Compound; Space group; Case; Theory; Result; experiment
rutile FeF2; P42/mnm; -; vdW-DF2; "lattice constant a 4.772 Å; lattice constant c 3.413 Å"; a = 4.696, c = 3.308 Å (rutile, single crystal, 298 K, single-crystal X-ray diffraction)
lacunar spinel GaV4Se8; F-43m; -; revPBE+D3; volume 19 Å³ per atom; volume 20.02 Å³/atom (diffraction)
SrCrO₄; P2₁/c, no. 14; on the r2SCAN structure; DD-RSH-CAM with spin-orbit coupling; calculated band gap 6.2 eV; optical gap 2.45 eV (taken as an indirect gap, at an unstated temperature, by optical absorption, on a single crystal)
foordite SnNb₂O₆; -; -; MS2; "lattice constant a 17.146 Å; lattice constant b 4.887 Å; lattice constant c 5.588 Å; cell angle β 91.47 degrees"; SnNb2O6 (C2/c): a = 17.12 Å (film, 20 nm, X-ray diffraction, on the paper's own axes)
FeAl₂O₄ spinel; -; -; r²SCAN0; spin moment of Fe 3.34 μB; -
CoGa2O4; Imma; -; rev-vdW-DF2; spin moment of Co 2.44 μB; -
C15 LuFe₂; Fd3̄m, no. 227; -; vdW-DF2; "spin moment of Lu 0.27 μB; spin moment of Fe 1.87 μB"; ordered moment 1.67 μB (for Fe, polarized neutron scattering)
CsInCl3; I4/m; -; DFT-HSE06; "lattice constant a 17.292 Å; lattice constant c 11.175 Å"; -
MgCr₂O₄; Fd3̄m, no. 227; -; revPBE+D3; formation energy -2.2 eV per atom; formation enthalpy -1771.1 kJ/mol, or -2.6223 eV/atom (spinel, 298 K)
Ag₂Nb(S₂)(P₂S₆); Pnma, no. 62; -; PBE0; volume 22 Å³ per atom; volume 20.92 Å³/atom (diffraction)
calcite CaCO₃; -; -; r²SCAN, at 300 K with vibrations; volume 12 Å³ per atom; volume 12.25 Å³/atom (297 K, diffraction)
BaFeF₄; Cmc2₁, no. 36; -; r²SCAN+D3; formation energy -3.3 eV per atom; -
szomolnokite (FeSO₄·H₂O); -; -; PBE+U; spin moment of Fe 3.46 μB; -
Ba₂ZnSi₂O₇; C2/c, no. 15; -; revPBE; electronic permittivity 3.10; -
CoPS₃; C2/m, no. 12; -; HSEsol; spin moment of Co 2.56 μB; ordered moment 3.36 μB (for Co, at 4 K, by neutron diffraction, on a single crystal)
cubic UO₂; -; -; BEEF-vdW; formation energy -3.4 eV per atom; formation enthalpy -1085 kJ/mol, or -3.748 eV/atom (298 K)
EuB₆; Pm3̄m, no. 221; -; DFT-r2SCAN; spin moment of Eu 6.73 μB; -
BaHgSe₂; Pmc2₁, no. 26; -; PBE0; "lattice constant a 4.398 Å; lattice constant b 15.059 Å; lattice constant c 7.690 Å"; a = 4.358, b = 14.881, c = 7.59 Å (153 K, diffraction, on the paper's own axes)
cubic Laves phase CePt₂; -; -; HSEsol; formation energy -1.2 eV per atom; -
BaMn2As2; I4/mmm; -; r²SCAN0; Debye temperature 259 K; Debye temperature 246 K (tetragonal ThCr2Si2-type, calorimetric, low-temperature heat capacity)
wurtz-stannite AgCd₂GaS₄; -; -; MS2; volume 23 Å³ per atom; volume 23.30 Å³/atom (293 K, diffraction)
EuGe2-type SrGe₂; -; -; optB88-vdW; formation energy -0.6 eV per atom; -
perovskite NdGaO₃; -; -; DFT-r2SCAN; "lattice constant a 5.516 Å; lattice constant b 7.721 Å; lattice constant c 5.433 Å"; a = 3.841 Å (perovskite, pseudocubic lattice parameter, on the paper's own axes)
Tl2Te; C2/c; -; r²SCAN0; volume 35 Å³ per atom; volume 32.68 Å³/atom (293 K, diffraction)
Zn2Mo3O8; P63mc; -; BEEF-vdW; formation energy -1.8 eV per atom; -
scheelite-type BaMoO4; I41/a; -; RPBE; volume 18 Å³ per atom; volume 16.67 Å³/atom (298 K, diffraction)
zinc-blende ZnS; F4̄3m, no. 216; -; B3LYP; "isotropic shear modulus 35.1 GPa; isotropic Young's modulus 89.8 GPa; isotropic Poisson's ratio 0.280; elastic constant C11 97.6 GPa; elastic constant C12 53.3 GPa; elastic constant C13 53.3 GPa"; shear modulus 31.5 GPa (sphalerite, 298 K), Young's modulus 74 GPa (polycrystal, standard CVD), Poisson's ratio 0.28 (multispectral grade), C11 104.62 GPa (cubic, single crystal, 298 K, constant E), C12 62.7 GPa (zinc blende)
Heusler Ni2VSn; Fm-3m; -; AM05; spin moment of V 0.78 μB; -
Li₂B₄O₇; I4₁cd, no. 110; -; DFT-r2SCAN; formation energy -2.6 eV per atom; formation enthalpy -804 kcal/mol (298 K)
Y5Pb3; P63/mcm; -; PBE0; volume 29 Å³ per atom; -
PdGa; P213; -; DFT-HSE06; lattice constant a 4.922 Å; a = 4.897 Å (295 K, Guinier powder X-ray diffraction)
FeSb₂O₄; P4₂/mbc, no. 135; -; BLYP; calculated band gap 0.0 eV; -